DFT results

TaNiSi(100) surface in Pnma, orthorhombic, 12.3 Å thick | MVS | work function: 4.98 eV
RhPt2Zn in I4/mmm | PET-OMat-S (machine-learned potential) | formation energy: -0.25 eV/atom
rutile GeO2 in P42/mnm, Se substituting for O, 1 in 32 | HSE06 hybrid DFT | calculated widest gap near the Fermi level: 2.283 eV | calculated gap between filled and empty levels: 2.283 eV; vs observed: undoped GeO2 (rutile, P42/mnm): band gap 4.68 eV (10 K, optical absorption)
MgPbBr4 in P2/m, monoclinic, sheet, layer count 1 | TASK | ionization energy: 7.13 eV
Cd6ZnS7 in F222, Ga substituting for Cd (site 1 of 3), 1 in 12 | r2SCAN meta-GGA | lattice constant a: 5.797 Å | lattice constant b: 5.782 Å | lattice constant c: 40.71 Å | mean distance from the doped site to its 4 nearest neighbours: 2.365 Å | change in volume per atom: -0.456 %
TiTaO4, (010) film, about 11 Å thick, orientation given in the ordered crystal's axes, with selenium in place of the outermost oxygen | HSE06 hybrid DFT | net magnetic moment: 0.17 μB/atom
Ti3MoRh in Cmcm, orthorhombic | GGA-PBEsol | formation energy: -0.44 eV/atom
Au2Cu3, (001) film, t ≈ 15 Å, outermost Au atoms replaced with Pd | DFT-LDA | work function: 4.93 eV
Mg2RhAl3 in R-3m, rhombohedral, Au substitutional on Rh, 1 out of 4 | GGA-PBEsol (remark: doubtful) | density of states within about 0.4 eV of the Fermi level: 0.351 states/eV per atom
WSTe, neutral Te-on-W antisite (12-fold site) in a sheet, 36-atom cell, from the pure elements | r2SCAN meta-GGA | formation energy: 5.31 eV
Hf2ZrS4Se2, vanadium substitutional on Zr in a sheet, 1 out of 4 | GGA-PBEsol | calculated widest gap near the Fermi level: 0.211 eV
Ca2CuGa3Al4 in C222, orthorhombic, Ge substitutional on Ga (5-fold site), 1 out of 9 | GGA-PBEsol | density of states within about 0.4 eV of the Fermi level: 0.285 states/eV per atom